Calculated properties

r2SCAN meta-GGA predicts that orthorhombic SrIn (#43) has a formation energy of -0.6 eV per atom.
r²SCAN's bands fitted to HSE06's (with spin-orbit coupling) predicts that tetragonal KAgSe (#129) has a band gap of the bands used, in HSE06 with spin-orbit coupling of 1.34 eV.
Boltzmann equation in r²SCAN predicts that tetragonal Ga2SiS (#122) has a share of the lattice thermal conductivity that is tunnelling between modes at 300 K by the Boltzmann equation in r2SCAN of 1.51 %, a ratio of the best direction's lattice thermal conductivity to the worst's at 300 K by the Boltzmann equation in r2SCAN of 1.04, a lattice thermal conductivity in its worst direction at 300 K by the Boltzmann equation in r2SCAN of 12.84 W/(m K), a mean width of the phonons, as a share of their frequency, at 300 K by the Boltzmann equation in r2SCAN of 1.45 % and a mean lattice thermal conductivity in r2SCAN at 300 K of 13.02 W/(m K).
r²SCAN, from the Fermi surface predicts that orthorhombic TiNb4In (#65) has a mean plasma frequency of 4.06 eV.
r2SCAN meta-GGA gives hexagonal Ti4GeN3 (#194) a magnetic moment of 0.0 μB per atom.
r²SCAN+rVV10 gives orthorhombic Cd3Te2S (#44) a volume of 31 Å³ per atom.
r2SCAN meta-GGA predicts that Zr2CS (R-3m) has a magnetic moment of 0.0 μB per atom.
r²SCAN+rVV10 predicts that chalcopyrite LiGaTe2 (I-42d) has a density of 4.67 g/cm³, an energy above competing phases of -20 meV/atom and a cohesive energy of 3.13 eV/atom.
HSE06 hybrid DFT gives SrCu2GeSe4 (Ama2) a calculated least direct gap of 1.86 eV.
Meep, on r²SCAN+U with the gap of HSE06 predicts that GdCuO2 (R-3m) has a wire grid's extinction ratio at 365 nm of 0.1 dB and a wire grid's transmittance at 365 nm of 96 %.
r2SCAN meta-GGA gives GaAl3O6 (R-3) a calculated band gap of 5.8 eV. Experimentally, GaAl3O6 (alloy, R-3c) has a band gap of 7.88 eV (film, XPS energy-loss onset).
HSE06 hybrid DFT gives Ruddlesden-Popper Ba2SnO4 (I4/mmm) an electronic permittivity of 3.81, a lowest optical vibration at Γ of 87 cm⁻¹ and a highest vibration at Γ, with the longitudinal shift of 668 cm⁻¹.